r2SCAN meta-GGA predicts that Mn₆CoNi (P4/mmm) has a heat of formation of -0.09 eV/atom.
r²SCAN+rVV10 predicts that CH₄MoN₂O₄ (P2/c) has an electron occupation of the 2p subshell per nitrogen atom of 4.2, an occupied N 2p band centre relative to the VBM of -4.83 eV, an electron occupation of the 1s subshell per hydrogen atom of 0.5 and an occupied H 1s band centre relative to the VBM of -7.22 eV.
r2SCAN meta-GGA gives Zr5TiGa3 (P63/mcm) a g(E_F) of 0.73 per eV per atom.
r2SCAN meta-GGA predicts that Nb₄Mo₂Al₃C₃ (C2/c) has an average atomic basin volume of niobium from Bader analysis of 14.4 Å3, an average atomic basin volume of molybdenum from Bader analysis of 16.6 Å3, an average atomic basin volume of aluminum from Bader analysis of 15.8 Å3 and an average atomic basin volume of carbon from Bader analysis of 10.2 Å3.
r²SCAN+rVV10 predicts that Ca3InSb3 (Pnma) has an In–Sb nearest-neighbor distance of 2.85 Å and a Ca–Sb nearest-neighbor distance of 3.12 Å.
r2SCAN meta-GGA predicts that BaPdZn₂ (Cmcm) has an average Ba Bader charge of 1.18 e, an average Pd Bader charge of -0.95 e and an average Zn Bader charge of -0.11 e.
r2SCAN meta-GGA predicts that Au5GeSb4 (I4/mmm) has a heat of formation of 0.03 eV/atom.
r2SCAN meta-GGA predicts that Ba₂Sn₃Ge₂ (C2/m) has an average atomic basin volume of barium from Bader analysis of 29.4 Å3, an average atomic basin volume of tin from Bader analysis of 35.3 Å3 and an average atomic basin volume of germanium from Bader analysis of 28.2 Å3.
r2SCAN meta-GGA predicts that Nd₂(HPO₃)₃·H₂O (P2₁/c) has an elastic modulus c11 of 97.1 GPa, an elastic modulus c12 of 32.5 GPa, an elastic modulus c13 of 39.1 GPa, an elastic modulus c22 of 66.7 GPa, an elastic modulus c23 of 45.0 GPa and an elastic modulus c33 of 129 GPa.
r2SCAN meta-GGA gives MnNi₂Cu (P4/mmm) a magnetisation μ_0M of 1.22 T and a spin polarization at the Fermi level of -53 %.
r2SCAN meta-GGA gives BaAuZn₃ (I4mm) an average Ba Bader charge of 1.28 e, an average Au Bader charge of -1.05 e and an average Zn Bader charge of -0.08 e.
r2SCAN meta-GGA gives AlPS₄ (aluminum thiophosphate) (I4̄) a volume of 22.8 A^3/atom. In the lab, AlPS4 (P222) shows a volume of 23.99 Å³/atom (diffraction).
r²SCAN+U gives MnRhTaO₆ (P4₂nm) a size of the spin moment per manganese atom with spin-orbit interaction included of 2.63 μB.
r²SCAN+rVV10 gives ScHBr₂ (R3m) a density of states effective mass for electrons of 5.7 mₑ, an effective conduction band density of states (300 K) of 3.4e+20 per cm³, an energy offset of the second conduction band from the first of 0.16 eV, a m_h* of 1.1 mₑ, a hole DOS mass m_dh of 1.5 mₑ and an effective density of states in the valence band at room temperature of 4.6e+19 per cm³.
r²SCAN+rVV10 predicts that NbSe2S (P21/m) has an absolute value of the nuclear quadrupole coupling constant of sulfur of 4.22 MHz and a position of the highest-frequency peak in the sulfur NQR spectrum of 2.20 MHz.
r2SCAN meta-GGA predicts that Y4Pd15Sn (P4/mmm) has an imaginary part of the interband dielectric function at 0.5 eV of 42, an imaginary part of the interband dielectric function at 0.75 eV of 25, an imaginary part of the interband dielectric function at 1 eV of 16, an imaginary part of the interband dielectric function at 1.25 eV of 13, an imaginary part of the interband dielectric function at 1.5 eV of 17 and an imaginary part of the interband dielectric function at 2 eV of 19.
HSE06 hybrid DFT predicts that BaPdO₂ (Cmcm) has a calculated direct band gap of 2.61 eV and a calculated band gap including spin-orbit coupling of 2.42 eV.
r²SCAN+rVV10 predicts that Ca₄Cu₃Sb₈ (P4̄m2) has a free-carrier plasma frequency of 4.25 eV, a √⟨v_F²⟩ of 5.91 ×10⁵ m/s, an interconnect figure of merit ρλ of 17.9 ×10⁻¹⁶ Ω m², a minimum plasma frequency of 1.77 eV, a max. plasma freq. of 5.05 eV and a resistivity scaling figure of merit ρλ for the best axis of 12.9 ×10⁻¹⁶ Ω m².
r2SCAN meta-GGA predicts that Ti₃Cu₂In₂ (Cmmm) has an absolute value of the nuclear quadrupole coupling constant of indium of 199 MHz and a position of the highest-frequency peak in the indium NQR spectrum of 31.3 MHz.
r2SCAN meta-GGA predicts that Ca₆GaAl₂ (Immm) (remark: metallic, and in good metals electrons carry most of the heat) has a B/G of 1.63, a compressional wave velocity of 4.85 km s⁻¹, a v_t of 2.82 km s⁻¹, a mean sound speed of 3.12 km s⁻¹, a θ_Debye of 295 K and a minimal lattice thermal conductivity (k_min) of 0.59 W/mK.
r²SCAN+U shifted to the HSE06 gap predicts that Cu₂NiF₆ (C2/c) has a threshold energy for direct absorption of 1 per micrometer of 4.41 eV, a calculated offset of the absorption onset above the band gap of 0.08 eV, a threshold energy for direct absorption of 10 per micrometer of 4.94 eV, a direct absorption coefficient at 589 nm of 0.00 per μm and a theoretical maximum power conversion efficiency of a 0.5 μm thick solar cell from direct absorption of 0.0 %.
r2SCAN meta-GGA gives ZnGaCr4Se8 (F-43m) a centroid of the occupied Cr 3d PDOS (E_F = 0) of -2.99 eV, an electron occupation of the 4p subshell per selenium atom of 4.7 and a centroid of the occupied Se 4p PDOS (E_F = 0) of -3.91 eV.
r²SCAN+rVV10 shifted to the HSE06 gap gives Ca₅In₂Sb₆ (Pbam) a long-wavelength index of refraction of 3.54, an electronic dielectric constant of 12.6, a real part of the complex refractive index at 589 nm of 4.22, a birefringence Δn at long wavelengths of 0.390, a birefringence (λ = 589 nm) of 0.216 and a threshold energy for direct absorption of 1 per micrometer of 1.05 eV.
r2SCAN meta-GGA predicts that MnRuP (P6̄2m) has a colour parameter L* of 76, an a* of 1, a CIELAB b* of -2 and a chroma C* of 3.